| compound | space group | case | functional | calculated bandgap energy [eV] | experimental value |
|---|---|---|---|---|---|
| ZrRhAs | F-43m | - | HLE17 | 1.19 | - |
| AgAl | P42/mmc | - | hybrid DFT (HSE06) | 0.00 | - |
| Ta2Ir | I4/mcm | - | DFT (r2SCAN) | 0.00 | - |
| MoPt3 | Pmmm | - | hybrid DFT (HSE06) | 0.00 | - |
| MgLaPdSi2 | I-4m2 | - | HSE12+SOC | 0.00 | - |
| W2Ru3Ag3 | Amm2 | - | r²SCAN+SOC | 0.00 | - |
| InGaZnO4 | R3m | -1% uniaxial strain along [0001] | hybrid DFT (HSE06) | 3.05 | unstrained InGaZnO4 (R-3m): band gap 3.27 eV (powder, optical gap) |
| alpha-quartz germanium(IV) oxide | P3121 | -3% biaxial strain in the (0001) plane | DD-RSH-CAM | 7.88 | unstrained GeO2 (hexagonal, quartz type, P3121): band gap 6.6 eV |